LiBiPd2O4 (P4/nmm): calculated and measured properties

Volume: calculated: SevenNet-0 (machine-learned potential) 13.54 Å³/atom; DFT-HSE06 13.15 Å³/atom; DFT-r2SCAN 13.01 Å³/atom; DFT-PBE 13.46 Å³/atom | experiment: 13.00 Å³/atom (diffraction)
Lattice constant c: calculated: DFT-PBE 4.42 Å | experiment: 4.356 Å (diffraction)
Lattice constant a: calculated: DFT-PBE 6.986 Å | experiment: 6.911 Å (diffraction)